DFT results

[GGA-PBEsol] ordered YTa0.5Nb0.5O4 in P2, 1 + 1 superlattice: volume = 12 Å³/atom
[PET-OMat-S (machine-learned potential)] ordered Al0.5Ga0.5Sb in C222: volume = 24 Å³/atom
[GGA-PBEsol] La2Bi in I4/mmm: volume = 33 Å³/atom
[r²SCAN] Cs2SnGeBr6 in P4/mmm, 2 + 2 superlattice (remark: doubtful: differences from other cells or methods may come from unequal k-meshes, smearings or other settings): volume = 37 Å³/atom
[PET-OMat-S (machine-learned potential)] Co2AgCuSn4 in P2/m: volume = 19 Å³/atom
[MACE-MPA-0 (machine-learned potential)] Ir4Pd3Au3 in Pmmm, 1 + 1 superlattice: volume = 16 Å³/atom
[PET-OMat-S (machine-learned potential)] Mo6SiGe in Pm-3, 1 + 1 superlattice: volume = 15 Å³/atom
[PET-OMat-S (machine-learned potential)] Nb2Mo2W2IrPt in P1, 2 + 2 superlattice: volume = 16 Å³/atom
[PET-MAD-S 1.6 (machine-learned potential)] Ga2Al2As3Sb in C2: volume = 24 Å³/atom
[GGA-PBEsol] MnFeCo4Ni2 in P3m1, 1 + 1 superlattice: volume = 10 Å³/atom
[MACE-MPA-0 (machine-learned potential)] ordered Al0.25In0.25Ga0.5Sb in P3m1, 2 + 2 superlattice: volume = 31 Å³/atom
[GGA-PBE] SrTiO3 in P4mm: volume = 12 Å³/atom [experimental value: SrTiO3 (Pm-3m): volume 11.91 Å³/atom (diffraction)]
[PET-MAD-S 1.6 (machine-learned potential)] ordered Mg0.25Zn0.25Cd0.5Te in P-4m2, 1 + 1 superlattice: volume = 33 Å³/atom
[SevenNet-l3i5 (machine-learned potential)] ordered Mo0.5W0.5GeSi in P4mm, 2 + 2 superlattice: volume = 15 Å³/atom
[Stillinger-Weber (force field)] CdZnSeTe in P3m1: volume = 28 Å³/atom
[PET-MAD-S 1.6 (machine-learned potential)] ordered Sc0.5Al0.5BN2 in P3m1, 1 + 1 superlattice: volume = 9 Å³/atom